When Cu substituting for Ti in TiO2-II (Pbcn) (25% Cu) is calculated with DFT-HSE06, the computed widest band gap in the vicinity of the Fermi level is 1.852 eV, the computed energy gap between occupied and unoccupied states is 0.539 eV, the net spin magnetisation per cell is 1 μB and the maximum site-projected spin moment is 0.497 μB. In experiments on TiO2 (Pbcn), the optical gap is 3.18 eV (nanostructure, roughly, taken as an indirect gap, at an unstated temperature, by EELS and diffuse reflectance, on a nanocrystalline powder).